In2CuLiTe4 in #82 by DFT-PBEsol → mean atomic volume 30.8 Å^3/atom
AlMoTi2C2 in #186, ε_biax = -1% in the (11-20) plane by PET-OMat-S (machine-learned potential) → mean atomic volume 12.3 Å^3/atom
LiNbO3-type zinc tin trioxide in #161, [11-20] axis strained uniaxially by +1% by DFT-PBEsol → mean atomic volume 11.4 Å^3/atom
GaAlSb2 in Pm, +0.8% uniaxial strain along [010] by DFT-PBEsol → mean atomic volume 29.1 Å^3/atom
rutile-type zirconium oxide by SevenNet-0 (machine-learned potential) → mean atomic volume 13.3 Å^3/atom; vs measured: ZrO2 (P21/c): volume 11.72 Å³/atom (diffraction)
Na4PNF2 in #156, at a pressure of 9 GPa by DFT-PBE → mean atomic volume 13.7 Å^3/atom
corundum-type Ta2Mg4O9, ε_biax = +1.5% in the (11-20) plane by DFT-r2SCAN → mean atomic volume 11.0 Å^3/atom; vs measured: unstrained Ta2Mg4O9 (P-3c1): volume 10.82 Å³/atom (diffraction)
aluminum orthotantalate in #88 by DFT-PBE → mean atomic volume 9.8 Å^3/atom; vs measured: AlTaO4 (C2/m): volume 11.73 Å³/atom (diffraction)